DFT results

rock salt tin monotelluride by PBE+D3 → lattice constant a 6.306 Å; vs experiment: a = 6.3 Å (rock salt)
cubic Nb4GaS8 (space group F-43m) by r²SCAN0 → lattice constant a 10.034 Å; vs experiment: a = 9.985 Å (293 K, diffraction)
vacancy-ordered double perovskite Cs2SnBr6 (space group Fm-3m) by PBE → lattice constant a 11.252 Å; vs experiment: a = 10.8 Å
tetragonal Hg6Cs2S7 (space group P42nm) by vdW-DF-cx → lattice constant a 13.988 Å, lattice constant c 4.168 Å; vs experiment: a = 13.958, c = 4.159 Å (tetragonal)
B2 CuSc by optB86b-vdW → lattice constant a 3.228 Å; vs experiment: a = 3.256 Å (CsCl type, 298 K)
Fe2SiO4 (space group Pnma) by AM05 → lattice constant a 9.946 Å, lattice constant b 5.815 Å, lattice constant c 5.011 Å; vs experiment: a = 4.821, b = 10.479, c = 6.091 Å (olivine, 300 K, Pbnm setting, neutron powder diffraction, on the paper's own axes)
CsCl-type thallous bromide by r²SCAN0 → lattice constant a 3.998 Å; vs experiment: a = 3.97 Å (CsCl type, 298 K)
triclinic KSbSe2 (space group P-1) by SCAN → lattice constant a 6.494 Å, lattice constant b 6.477 Å, lattice constant c 12.499 Å, cell angle α 98.61 degrees, cell angle β 99.08 degrees, cell angle γ 102.68 degrees
tetragonal AgTi2 (space group I4/mmm) by optB88-vdW → lattice constant a 2.924 Å, lattice constant c 12.016 Å; vs experiment: a = 2.95 Å (MoSi2 type (C11b))
A15 AuNb3 by r²SCAN → lattice constant a 5.218 Å; vs experiment: a = 5.208 Å (diffraction)
paraelectric antimony sulfide iodide by r²SCAN+D3 → lattice constant a 8.660 Å, lattice constant b 4.085 Å, lattice constant c 10.248 Å; vs experiment: a = 8.52, b = 4.1, c = 10.13 Å (diffraction, on the paper's own axes)
stannite CZGSe by vdW-DF2 → lattice constant a 5.848 Å, lattice constant c 11.713 Å; vs experiment: a = 5.606 Å (reported as stannite, Cu/Zn disorder likely, X-ray diffraction)
cementite-type Pd3Si by r²SCAN0 → lattice constant a 5.814 Å, lattice constant b 7.516 Å, lattice constant c 5.228 Å; vs experiment: a = 5.735, b = 7.555, c = 5.26 Å (diffraction, on the paper's own axes)
cubic silicon diarsenide by PBE0 → lattice constant a 6.014 Å; vs experiment: a = 6.023 Å (diffraction)
orthorhombic Eu3Sb4S9 (space group Pnma) by BLYP (remark: it relaxed far from the starting structure) → lattice constant a 17.062 Å, lattice constant b 4.140 Å, lattice constant c 25.008 Å; vs experiment: a = 16.495, b = 4.031, c = 23.843 Å (diffraction, on the paper's own axes)
orthorhombic FeLuO3 (space group Pnma) by rVV10 → lattice constant a 5.644 Å, lattice constant b 7.624 Å, lattice constant c 5.238 Å; vs experiment: a = 5.215, b = 5.554, c = 7.564 Å (orthorhombic perovskite, Pbnm setting, powder XRD, on the paper's own axes)
tetragonal In5RhCe (space group P4/mmm) by r²SCAN+D3 → lattice constant a 4.658 Å, lattice constant c 7.487 Å; vs experiment: a = 4.652, c = 7.544 Å (single crystal, single-crystal X-ray diffraction)
monoclinic H3PO4 (phosphoric acid) (space group P21/c) by LDA → lattice constant a 5.754 Å, lattice constant b 4.612 Å, lattice constant c 11.063 Å, cell angle β 96.14 degrees
orthorhombic Th2Cu3K3S7 (space group Cmcm) by HSE06 → lattice constant a 4.076 Å, lattice constant b 14.309 Å, lattice constant c 24.705 Å
cubic double perovskite barium zinc tungstate by r²SCAN → lattice constant a 8.146 Å; vs experiment: a = 8.122 Å (experimental value quoted from Iwakura et al.)
monoclinic AsSeI (space group P21/c) by r²SCAN → lattice constant a 9.271 Å, lattice constant b 4.268 Å, lattice constant c 13.408 Å, cell angle β 132.06 degrees
rhombohedral BiFeO3 (space group R3c) by r²SCAN+U → lattice constant a 5.587 Å, lattice constant c 13.907 Å; vs experiment: a = 5.572, c = 13.835 Å (10 K, diffraction)
orthorhombic SbSBr (antimony sulfobromide) (space group Pnma) by PBE0 → lattice constant a 8.541 Å, lattice constant b 3.960 Å, lattice constant c 10.506 Å; vs experiment: a = 8.26, b = 3.97, c = 9.79 Å (diffraction, on the paper's own axes)
antiferroelectric orthorhombic lead hafnate by LDA → lattice constant a 5.775 Å, lattice constant b 11.605 Å, lattice constant c 8.070 Å; vs experiment: a = 5.84, b = 11.706, c = 8.175 Å (powder neutron diffraction, on the paper's own axes)
strontianite (SrCO3) (space group Pnma) by optB86b-vdW → lattice constant a 5.961 Å, lattice constant b 5.126 Å, lattice constant c 8.412 Å; vs experiment: a = 5.11 Å (oP20, on the paper's own axes)
La3S4 (space group I-43d) by BEEF-vdW → lattice constant a 8.799 Å; vs experiment: a = 8.72 Å
CaO (calcia) by PBE → lattice constant a 4.831 Å; vs experiment: a = 4.811 Å
orthorhombic Bi2Sr2O5 (space group Pnma) by BEEF-vdW → lattice constant a 14.777 Å, lattice constant b 6.275 Å, lattice constant c 7.787 Å; vs experiment: a = 14.293, b = 6.172, c = 7.651 Å (XRD, on the paper's own axes)
2H-tungsten diselenide by vdW-DF3-opt2 → lattice constant a 3.296 Å, lattice constant c 13.033 Å; vs experiment: a = 3.286 Å (2H)
monoclinic TlGaSe2 (space group C2/c) by BEEF-vdW → lattice constant a 11.101 Å, lattice constant b 11.076 Å, lattice constant c 16.274 Å, cell angle β 99.89 degrees; vs experiment: a = 10.772, b = 10.771, c = 15.636 Å (monoclinic layered, literature crystal structure, on the paper's own axes)
MnP-type cobalt monophosphide by RPBE → lattice constant a 5.099 Å, lattice constant b 3.288 Å, lattice constant c 5.580 Å; vs experiment: a = 5.6 Å (oP8, on the paper's own axes)
orthorhombic BiO(IO3) (bismuth oxide iodate) (space group Pca21) by BEEF-vdW → lattice constant a 5.787 Å, lattice constant b 11.345 Å, lattice constant c 5.852 Å; vs experiment: a = 5.658, b = 11.039, c = 5.748 Å (296 K, diffraction, on the paper's own axes)